DFT results

fluorite-type AuIn$_{2}$, -0.5% [001] uniaxial strain by SevenNet-0 (machine-learned potential) -> mean atomic volume 25 Å³ per atom [observed: unstrained AuIn2 (Fm-3m): volume = 22.91 Å³/atom (diffraction)]
c-BAs, ε = +3.6% along [111], all other strain components zero by GFN1-xTB (tight binding) -> energy difference ΔE with respect to the unstrained lattice 17.74 meV atom⁻¹, uniaxial stress (tension positive) 11.63 GPa